Calculated properties

Li3Y4AgSe8 (R-3m, #166)
functional: HSE06
calculated energy band gap: 2.37 eV

TlNbF6 (R-3, #148)
functional: HSE06
calculated energy band gap: 4.98 eV

KMg12O10F5 (P4/mmm, #123)
functional: r2SCAN
calculated energy band gap: 5.23 eV

Mg15HfBeSi15As24P8 (P1, #1)
functional: r2SCANh
calculated energy band gap: 2.12 eV

alpha-molybdic oxide
functional: HSE06+D3
calculated energy band gap: 3.44 eV
experiment: band gap = 3.0 eV (orthorhombic layered)

Nb2Pt3S8 (Pbam, #55)
functional: r2SCAN+rVV10
calculated energy band gap: 0.53 eV

Pd3Be16Zn5 (P-43m, #215)
functional: revTPSS
calculated energy band gap: 0.00 eV

Gd8Lu4Al17Si3O45N3 (P1, #1)
functional: HSE06
calculated energy band gap: 4.89 eV

Zn4Be2As3N9 (P21, #4)
functional: HSE06
calculated energy band gap: 3.85 eV

Sr3AsI3 (I4132, #214)
functional: HSE06
calculated energy band gap: 2.63 eV

Cu2WTe4 (Pban, #50)
functional: r2SCAN+rVV10
calculated energy band gap: 0.66 eV

pyrochlore scandium digermanate
functional: DD-r2SCANH with spin-orbit coupling
calculated energy band gap: 6.49 eV

NaMg2Al2SbTe4 (Cm)
functional: r2SCAN+rVV10
calculated energy band gap: 1.58 eV

AgPbZn2(AsO4)3 (C2/c, #15)
functional: HSE06
calculated energy band gap: 1.16 eV

PbGa3Te3I2 (P3m1, #156)
functional: HSE06
calculated energy band gap: 1.06 eV

Ni3V2O8 (R-3m)
functional: r2SCAN+U
calculated energy band gap: 2.90 eV
experiment: Ni3V2O8 (Kagome staircase, Cmce): band gap = 2.29 eV (single crystal, 300 K, optical absorption)